Crystal; Space group; Functional; Volume [Å³/atom]; observed
iodine trichloride; No. 2; rev-vdW-DF2; 30.0; volume 29.24 Å³/atom (123 K, diffraction)
RbNaTa2O6; C2/m; r²SCAN; 15.2; -
Nb2BaKN4; No. 11; r²SCAN; 16.9; -
InZr; No. 123; r²SCAN; 21.9; -
Al6Au2Ba2Si3; No. 107; r²SCAN; 20.8; -
Sn3CdP8; No. 148; GGA-PBEsol; 20.7; -
SrRbPSe2S2; No. 62; r2SCAN+rVV10; 27.7; -
δ-Al3Ni2; No. 164; r²SCAN; 13.5; -